First-principles data

With GGA-PBE, we obtain for orthorhombic MnW [Cmmm] a net magnetic moment μ of 0.7 μB per atom. With GGA-PBEsol, we obtain for Nb5Ti3N8 [P2/m] (-1% uniaxial strain along [010]) an energy difference ΔE with respect to the unstrained lattice of 1.137 meV atom⁻¹ and a uniaxial stress σ (positive in tension) of -3.510 GPa. Calculations on rhombohedral Al3N8Sc5 [R-3m] (pressurized to 8 GPa) with r²SCAN+rVV10 yield an effective mass of electrons of 0.34 m_0. Calculations on hexagonal As2CCa2Sc2 [P-6m2] (+3.6% uniaxial deformation along [0001]) with r2SCAN meta-GGA yield an average volume per atom of 24 Å³ per atom. With r²SCAN+D3(BJ), we obtain for 8H-SiC [P63mc] (-1.5% uniaxial strain along [0001]) an effective mass of electrons of 0.38 m_0. When unstrained SiC (alpha, wurtzite, P63mc) is measured, the electron mass is 0.6 m_e (300 K). Calculations on a free-standing 2D crystal of Cl4HgZn with HSE06 hybrid DFT yield a calculated minimum direct band gap of 3.798 eV. Calculations on trigonal S6Sn2Ta [P-3m1] (at the lattice parameters of TaSn2Se6) with PBE+D3(BJ) yield a density of states within about 0.2 eV of the Fermi energy of 0.306 states/eV per atom. With GGA-PBE, we obtain for CuPb4Se4S4 [R3m] an average volume per atom of 28 Å³ per atom. With SevenNet-0+D3(BJ) (machine-learned potential), we obtain for monoclinic Hf2S8TiZr [P2/m] ((001) biaxial strain, ε = -3%) an energy difference ΔE with respect to the unstrained lattice of 18.65 meV atom⁻¹ and a mean in-plane stress σ_∥ (positive = tensile) of -4.924 GPa. Calculations on monoclinic Al3Ga3N4P2 [Cm] with PET-MAD-S 1.6 (machine-learned potential) yield a bulk elastic modulus of 148 GPa. With DFT-LDA, we obtain for trigonal Cu2GaO4Sc [P-3m1] a calculated band gap of 1.1 eV. Calculations on cubic Dy3Ni4Sb4Y [P-43m] (pressurized to 12 GPa) with HSEsol yield a maximum atom-resolved spin moment of 5.014 Bohr magnetons. Calculations on B3 BeS with GGA-PBE yield an average ε_∞ of 5.262, a directionally averaged long-wavelength refractive index of 2.294 and an optical anisotropy Δn (n_e − n_o) of 0.000. Calculations on cubic H2Ti with DFT-LDA yield an average volume per atom of 7 Å³ per atom. As measured, it has a volume of 7.25 Å³/atom (diffraction). With r2SCAN meta-GGA, we obtain for CaF2-type NiSi2 ((111) biaxial strain, ε = +3%) (remark: doubtful) an energy difference ΔE with respect to the unstrained lattice of 21.58 meV atom⁻¹. With DFT-LDA, we obtain for cubic As3Ga4P [P-43m] a calculated minimum direct band gap of 0.576 eV. In experiments on As3Ga4P (alloy, F-43m), the band gap is 1.72 eV (film, photoluminescence).